DFT results

Crystal  Symmetry  System  Theory  Result  experiment
NaCoRh2O5  Cmcm  -  r2SCAN+U  net moment 0.11 μB per atom  -
ordered Hg0.125Cd0.875S2  R-3  temperature: 300  Boltzmann equation in r2SCAN+rVV10  mean lattice thermal conductivity at 300 K by the Boltzmann equation in r2SCAN 1.55 W/(m K); lattice thermal conductivity in its worst direction at 300 K by the Boltzmann equation in r2SCAN 1.52 W/(m K); ratio of the best direction's lattice thermal conductivity to the worst's at 300 K by the Boltzmann equation in r2SCAN 1.07; mean width of the phonons, as a share of their frequency, at 300 K by the Boltzmann equation in r2SCAN 4.23 %; share of the lattice thermal conductivity that is tunnelling between modes at 300 K by the Boltzmann equation in r2SCAN 18.30 %  -
MoZn5 intermetallic  P-3m1  element: Zn  r2SCAN, harmonic  root-mean-square displacement of Zn along one axis at 298 K by r2SCAN 0.09 Å  -
CdMn7In16O32  C2  -  r2SCAN+U  density 6.40 g/cm³; energy above competing phases 42 meV/atom  -
ordered In0.2Al0.8Sb  I-4  -  DD-RSH-CAM with spin-orbit coupling  calculated excess of the least direct gap over the band gap by DD-RSH-CAM 0.26 eV  -
tantalum osmium antimonide (Ta4OsSb4)  I4/m  -  r2SCAN+rVV10  net moment 0.00 μB per atom  -
lithium zirconium nitride (Li2Zr3N4)  R-3m  (0001) face  r²SCAN  surface energy 0.47 J/m²  -
Be5H2Se4  I-4  -  r²SCAN  calculated band gap 3.64 eV  -
iridium zinc arsenide (IrZnAs)  C2/m  -  r²SCAN  calculated band gap 0.00 eV  -
dry ice (carbon dioxide)  -  -  r2SCAN+rVV10  net moment 0.00 μB per atom  -
MgRhGa intermetallic  P-3m1  (10-12) face  r²SCAN  work function 3.89 eV  -
Si2Te3  P1  temperature: 600, bands: hse06, carriers: electrons, doping: 19  r2SCAN's bands fitted to HSE06's (with spin-orbit coupling)  band gap of the bands used, in HSE06 with spin-orbit coupling 2.42 eV  -
strontium magnesium cadmium oxide (SrMgCd2O4)  Pmn21  -  r²SCAN  electronic permittivity 3.84; lowest optical vibration at Γ 61 cm⁻¹; highest vibration at Γ, with the longitudinal shift 598 cm⁻¹; mean frequency of the polar vibrations 298 cm⁻¹  -
Mg2Cu3Zn intermetallic  P63/mmc  -  GGA-PBEsol  energy of formation -0.17 eV per atom  -
barium hafnium oxide (Ba2Hf3O8)  C2/m  -  r²SCAN  lattice thermal conductivity along a at 300 K by the Boltzmann equation in r2SCAN 4.06 W/(m K); lattice thermal conductivity along b at 300 K by the Boltzmann equation in r2SCAN 5.59 W/(m K); lattice thermal conductivity along c at 300 K by the Boltzmann equation in r2SCAN 6.88 W/(m K); free path beyond which half of the heat is carried at 300 K by the Boltzmann equation in r2SCAN 56.1 nm; mean lattice thermal conductivity with one isotope of each element at 300 K by the Boltzmann equation in r2SCAN 5.53 W/(m K); share of the heat-carrying phonons' scattering that is by four-phonon collisions at 300 K by the Boltzmann equation in r2SCAN 3.9 %  -
iridium copper antimonide (IrCuSb)  P63/mmc  -  r2SCAN+rVV10  density 13.34 g/cm³; energy above competing phases 513 meV/atom; cohesive energy 4.50 eV/atom; states at Fermi level 0.55 per eV per atom  -
Ba3Pd3Al2 intermetallic  P-62m  -  vdW-DF3-opt2  net moment 0.00 μB per atom  -
zinc-blende BP  F-43m  -  an optimally tuned hybrid  calculated band gap 2.06 eV  band gap 2.0 eV (adamantine, 300 K)
palladium platinum selenide (PdPtSe2)  Pmmm  -  HSE06  calculated least direct gap 0.80 eV; calculated band gap with spin-orbit coupling 0.18 eV  -
M-YTaO4  C2/c  -  r2SCAN, of the electrons alone, at long wavelengths  birefringence 0.118; refractive index 2.071  -
BeB2O4  Pc  temperature: 300  HSE06  lattice thermal conductivity along c at 300 K by the Boltzmann equation in HSE06 155.27 W/(m K)  -
TaPtAl intermetallic  Cmcm  -  Boltzmann equation in r2SCAN  share of the lattice thermal conductivity that is tunnelling between modes at 300 K by the Boltzmann equation in r2SCAN 1.13 %; mean width of the phonons, as a share of their frequency, at 300 K by the Boltzmann equation in r2SCAN 0.94 %  -
LiZr4Rh4Cu3Sn4  P-43m  -  r2SCAN+rVV10  net moment 0.00 μB per atom  -
indium tantalum fluoride (InTaF6)  R-3  -  r2SCAN+rVV10  energy of formation -3.15 eV per atom  -
Cu7Zn2Al  Cmmm  -  r²SCAN  density 8.29 g/cm³; energy above competing phases 6 meV/atom; cohesive energy 3.50 eV/atom; states at Fermi level 0.30 per eV per atom  -
Fe2PtSe9  P21  -  r²SCAN  volume 20.4 Å³ per atom  -
Ti3Ru3AsP2  P3  spin-orbit: if heavy  r²SCAN  logarithmic mean energy of the phonons that couple in r2SCAN, with any correction for spin-orbit coupling 14.1 meV; London penetration depth without defects in r2SCAN, with any correction for spin-orbit coupling 157 nm; coherence length without defects in r2SCAN, with any correction for spin-orbit coupling 2 nm; spread of the superconducting gap over the Fermi surface in r2SCAN, with any correction for spin-orbit coupling 25 %; product of λ and the phonons' mean square energy in r2SCAN, with any correction for spin-orbit coupling 665 meV²  -
Hf31C16N16  R3m  -  r²SCAN  shear modulus 190 GPa; Young's modulus 456 GPa  -
SrLaMgTaO6  Pc  -  r²SCAN  lattice thermal conductivity along a at 300 K by the Boltzmann equation in r2SCAN 3.70 W/(m K); lattice thermal conductivity along b at 300 K by the Boltzmann equation in r2SCAN 3.15 W/(m K); lattice thermal conductivity along c at 300 K by the Boltzmann equation in r2SCAN 3.58 W/(m K); free path beyond which half of the heat is carried at 300 K by the Boltzmann equation in r2SCAN 67.2 nm; mean lattice thermal conductivity with one isotope of each element at 300 K by the Boltzmann equation in r2SCAN 3.51 W/(m K); share of the heat-carrying phonons' scattering that is by four-phonon collisions at 300 K by the Boltzmann equation in r2SCAN 5.8 %  -
Ag3Sn2Si3P6  I-43m  temperature: 600, bands: hse06, carriers: holes, doping: 19  AMSET without the carriers' screening of phonons (r2SCAN's bands fitted to HSE06's, with spin-orbit coupling)  rate at which polar phonons scatter holes in the pure crystal at 600 K 23.5 per ps; Seebeck coefficient with 10¹⁹ holes per cm³ at 600 K by AMSET 420 μV/K  -
La4O5Te  P-3m1  -  r²SCAN  density 6.56 g/cm³; cohesive energy 6.64 eV/atom  -
alpha-V2O5  Pmmn  -  r2SCAN+U  volume 12.8 Å³ per atom  volume 12.91 Å³/atom (diffraction)